Task: estimate the phonons alone in r2SCAN, at 300 K result for monoclinic C<sub>3</sub>Hf<sub>2</sub>Zr<sub>2</sub> in C2/c, no. 15.
Answer: mean free path of electrons at 300 K in r2SCAN 11.3 nm

Task: estimate the DFT-r2SCAN result for the (100) orthorhombic AlCdCuTe<sub>3</sub> surface in C222<sub>1</sub>, no. 20.
Answer: surface energy 0.42 J/m²

Task: estimate the DFT-r2SCAN result for Sr2CoO4 in I4/mmm.
Answer: formation energy -2.30 eV per atom

Q: What does DFT-r2SCAN give for InSn4Bi in C2/m?
A: The volume is 28.4 Å³ per atom.

Q: What does G₀W₀@HSE06 give for La2TiO5 in Pnma (start: HSE06, carriers: electrons)?
A: The assured density-of-states mass of the electrons by G0W0 is 2.72 mₑ, the complexity factor of the electrons by G0W0 is 1.4 and the assured complexity factor of the electrons by G0W0 is 1.4.

Task: estimate the DFT-r2SCAN result for orthorhombic CHoRu<sub>2</sub>Si in Cmcm, no. 63.
Answer: phonon-limited resistivity at 300 K along the best direction in r2SCAN, with any correction for spin-orbit coupling 30.20 μΩ cm

Experiment gives Mn3Sn (P63/mmc) a band gap of 0 eV (a metal, no gap).
Q: What does DFT-r2SCAN give for cubic Mn<sub>3</sub>Sn in Fm-3m, no. 225?
A: The calculated band gap is 0.00 eV.

Q: What does DFT-r2SCAN give for the (112) orthorhombic AuOSc<sub>3</sub> surface in Imma, no. 74?
A: The surface energy is 1.72 J/m².

Task: estimate the r2SCAN+rVV10 result for irarsite (AsIrS) in P2<sub>1</sub>3, no. 198.
Answer: volume 16.2 Å³ per atom

Q: What does DFT-HSE06 give for monoclinic AsFeTe in P2<sub>1</sub>/c, no. 14 (temperature: 300)?
A: The lattice thermal conductivity along c at 300 K by the Boltzmann equation in HSE06 is 24.54 W/(m K).

Q: What does Boltzmann equation in r2SCAN give for ZrGeO4 in I41/a?
A: The share of the lattice thermal conductivity that is tunnelling between modes at 300 K by the Boltzmann equation in r2SCAN is 2.94 %, the ratio of the best direction's lattice thermal conductivity to the worst's at 300 K by the Boltzmann equation in r2SCAN is 1.59, the lattice thermal conductivity in its worst direction at 300 K by the Boltzmann equation in r2SCAN is 9.51 W/(m K), the mean width of the phonons, as a share of their frequency, at 300 K by the Boltzmann equation in r2SCAN is 1.10 %, the mean lattice thermal conductivity at 300 K by the Boltzmann equation in r2SCAN is 13.26 W/(m K) and the mean lattice thermal conductivity in r2SCAN at 300 K in grains of 20 nm is 5.69 W/(m K).

Task: estimate the DFT-r2SCAN result for orthorhombic scandium digermanide in Cmcm, no. 63.
Answer: phonon-limited resistivity at 300 K along the best direction 13.58 μΩ cm

Q: What does DFT-r2SCAN give for hexagonal BaPt in P6<sub>3</sub>/mmc, no. 194?
A: The root-mean-square Fermi velocity is 5.23 10⁵ m/s, the plasma frequency along a is 2.23 eV, the plasma frequency along b is 2.23 eV and the plasma frequency along c is 2.61 eV.

Q: What does DFT-HSE06 give for tetragonal BeTe<sub>2</sub>Zn in P-4m2, no. 115 (temperature: 300)?
A: The lattice thermal conductivity along c at 300 K by the Boltzmann equation in HSE06 is 17.96 W/(m K).

Q: What does DFT-r2SCAN give for orthorhombic BaIn<sub>4</sub>Rh in Pmma, no. 51?
A: The shear modulus is 29 GPa and the Young's modulus is 74 GPa.

Task: estimate the DFT-r2SCAN result for tetragonal ordered Hg<sub>0.25</sub>Cd<sub>0.75</sub>Te in I-42m, no. 121.
Answer: electronic permittivity by r2SCAN 8.69

Task: estimate the optB86b-vdW result for 1T-PdS2 in P-3m1.
Answer: net magnetic moment 0.00 μB per atom

Task: estimate the DFT-HSE06 result for rhombohedral MgSb<sub>2</sub>Te<sub>4</sub> in R-3m, no. 166.
Answer: calculated least direct gap 1.06 eV, density 5.72 g/cm³ and energy above competing phases 23 meV/atom

Q: What does DFT-r2SCAN give for cubic Au<sub>4</sub>Cs<sub>12</sub>K<sub>3</sub> in Im-3m, no. 229?
A: The density is 2.69 g/cm³, the energy above competing phases is 35 meV/atom, the cohesive energy is 1.41 eV/atom and the states at Fermi level is 1.29 per eV per atom.

Q: What does PBEsol, with HSE06's band energies give for BaZnOTe in P63mc?
A: The momentum relaxation time of holes is 11 fs, the hole mobility along c, where the crystal is tetragonal, trigonal or hexagonal is 4 cm²/(V s), the hole mobility from full matrix elements, along the best axis is 69 cm²/(V s), the size of the Seebeck coefficient with 10¹⁸ holes per cm³, by that model is 410 μV/K, the holes' density-of-states mass on HSE06's bands is 0.64 mₑ and the electron mobility in the basal plane, where the crystal is tetragonal, trigonal or hexagonal is 220 cm²/(V s).

Q: What does r2SCAN+rVV10 give for orthorhombic distrontium cerate in Pbam, no. 55?
A: The bulk modulus is 107 GPa.

Q: What does DFT-r2SCAN give for triclinic ordered In<sub>0.5</sub>GaAl<sub>0.5</sub>O<sub>3</sub> in P-1, no. 2?
A: The volume is 11.0 Å³ per atom.

Task: estimate the vdW-DF-cx result for tetragonal Ta<sub>3</sub>Te<sub>2</sub> in I4/mmm, no. 139.
Answer: density 12.11 g/cm³, energy above competing phases 1 meV/atom and states at Fermi level 0.48 per eV per atom

Task: estimate the PBEsol, with HSE06's band energies result for orthorhombic Ag<sub>2</sub>Rb<sub>2</sub>SnTe<sub>4</sub> in Fmm2, no. 42.
Answer: momentum relaxation time of holes 19 fs, hole mobility from full matrix elements, along the best axis 52 cm²/(V s), size of the Seebeck coefficient with 10¹⁸ holes per cm³, by that model 460 μV/K, holes' density-of-states mass on HSE06's bands 0.72 mₑ, weighted electron mobility, the mobility times the density-of-states mass to the power 3/2 28 cm²/(V s) and weighted hole mobility, the mobility times the density-of-states mass to the power 3/2 31 cm²/(V s)

Q: What does DFT-r2SCAN give for tetragonal Ru<sub>5</sub>YZr<sub>4</sub> in P4/mmm, no. 123?
A: The net magnetic moment is 0.00 μB per atom.

Q: What does DFT-r2SCAN give for orthorhombic Cu<sub>2</sub>S<sub>2</sub>Se<sub>2</sub>SiZn in Pmn2<sub>1</sub>, no. 31 (remark: without LO-TO splitting)?
A: The highest zone-center phonon frequency is 469 cm⁻¹.

In the lab, Hg2GeSe4 (I-4) shows an optical gap of 1.17 eV (at an unstated temperature, by diffuse reflectance).
Q: What does DFT-HSE06 give for Hg2GeSe4 in I-4?
A: The calculated least direct gap is 1.25 eV.

Q: What does r2SCAN+rVV10 give for orthorhombic Ce<sub>2</sub>Cs<sub>2</sub>Te<sub>5</sub> in Cmce, no. 64?
A: The density is 5.75 g/cm³, the energy above competing phases is 98 meV/atom and the cohesive energy is 3.94 eV/atom.

Measurements on TiO2 (I41/amd) find a formation enthalpy of -938.7 kJ/mol (anatase, 298 K).
Q: What does r2SCANh give for anatase titanium dioxide?
A: The formation energy is -3.37 eV per atom.

Q: What does r2SCAN, Reuss's bound at 300 K give for tetragonal AlCuFe in P4/nmm, no. 129?
A: The Reuss bulk modulus at 300 K by r2SCAN is 133.6 GPa.

Task: estimate the r2SCAN+rVV10 result for orthorhombic Hf<sub>2</sub>Sb<sub>3</sub>Te in Pnnm, no. 58.
Answer: mean ε2 of the transitions between bands from 800 to 2500 nm 31.5, mean absorption of a small sphere in water from 700 to 1350 nm 4.71 μm² per μm³ and mean absorption of a small sphere in water from 400 to 700 nm 10.4 μm² per μm³

Q: What does DFT-r2SCAN give for orthorhombic GaPd<sub>2</sub>Y in Pnma, no. 62?
A: The net magnetic moment is 0.00 μB per atom.